Crystal  Symmetry  System  experimental value  Functional  Remark  Volume [Å³/atom]
NbTi2C2  R-3m  -  -  DFT-PBEsol  -  12.1
monoclinic Ag₄Ge₂Te₅S  Cm  -  -  DFT-r2SCAN  -  29.6
Li4ZnCuAl2  Cmmm  -  -  DFT-r2SCAN  -  14.7
monoclinic Ti₃GeTe₈  P2  -  -  DFT-r2SCAN  -  28.2
La2PdCuZn4  Amm2  -  -  PET-MAD-S 1.6 (machine-learned potential)  -  19.4
triclinic Cd₄Zn₂Se₂Te₃S  P1  -  -  Stillinger-Weber (force field)  -  28.3
bulk Janus 3R-MoSSe  -  biaxial ε_∥ = -0.75%, (0001) plane  -  GFN1-xTB (tight binding)  doubtful: it relaxed to a cell whose proportions differ from the given one's by over 8%  18.6
monoclinic Ta₅Co  P2/m  -  -  DFT-PBEsol  doubtful: it relaxed to a cell whose proportions differ from the given one's by over 8%  16.4
tetragonal Tl₂LiIrCl₆  I4/m  -  -  DFT-HSE06  -  24.5
tetragonal ZrTiAg  I4mm  -  -  r²SCAN+D3(BJ)  -  18.8
tetragonal CaZrP  P4/nmm  -  -  PET-MAD-S 1.6 (machine-learned potential)  -  21.9
tetragonal WMoSn  I4/mmm  pressure: 1.5 GPa  -  AM05  -  18.1
Ge3Si2C  I-4m2  -  -  DFT (LDA)  -  17.6
orthorhombic SrLaPt₂Ge₆  Amm2  -  -  DFT-PBEsol  -  20.0
beta-ZnMoO₄  -  +3% uniaxial strain parallel to [001]  unstrained ZnMoO4 (P-1): volume = 14.27 Å³/atom (diffraction)  r²SCAN+D3(BJ)-ATM  -  10.9
ScInAl2O6  P-3m1  at 8 GPa  -  MACE-MPA-0 (machine-learned potential)  -  10.5
A15 V₃Sn  -  -  volume = 15.35 Å³/atom (diffraction)  DFT-r2SCAN  -  15.0
InAl2PAs2  I-4m2  at 3 GPa  -  DFT-PBEsol  -  22.7
monoclinic Cd₂Zn₂SeS₃  C2  -  -  DFT-PBEsol  -  22.5
galena (PbS)  Fm-3m  -1% biaxial strain in the (111) plane  unstrained PbS (Fm-3m): volume = 25.91 Å³/atom (150 K, diffraction)  WC  -  25.8
orthorhombic PbSbO₂I  Cmcm  -  -  MACE-MPA-0+D3(BJ) (machine-learned potential)  -  21.7
trigonal LaZrCo₂Sn₂  P3̄m1  -  -  DFT-r2SCAN  -  21.1
orthorhombic Cd₃Hg₂S₄Te  Imm2  pressure: 2 GPa  -  DFT (LDA)  -  25.4
monoclinic Sr₂Ca₂IBr₇  Cm  -  -  MACE-MPA-0+D3(BJ) (machine-learned potential)  -  35.9
In2Se  C2/m  -  -  DFT-HSE06  doubtful: this method may have relaxed the cell to another structure than the given one  28.6
TiO₂(B)  -  -  TiO2 (P42/mnm): volume = 10.39 Å³/atom (diffraction)  PET-MAD-S 1.6 (machine-learned potential)  -  11.9
cubic MgO  Pm3̄m  -  MgO (Fm-3m): volume = 9.35 Å³/atom (300 K, diffraction)  DFT-r2SCAN  -  9.0
tetragonal Hf₂MoAu  P4/mmm  -  -  AM05  -  18.1
In6P2As3Sb  P-4m2  -  -  DFT-PBEsol  -  28.2
Ti4N  Pm-3m  -  -  PET-OMat-S (machine-learned potential)  -  14.5
trigonal Ge₄PbC₃  P3m1  -  -  GFN1-xTB (tight binding)  -  16.9
K2Sn2Se5S  P1  -  -  DFT-r2SCAN  -  31.5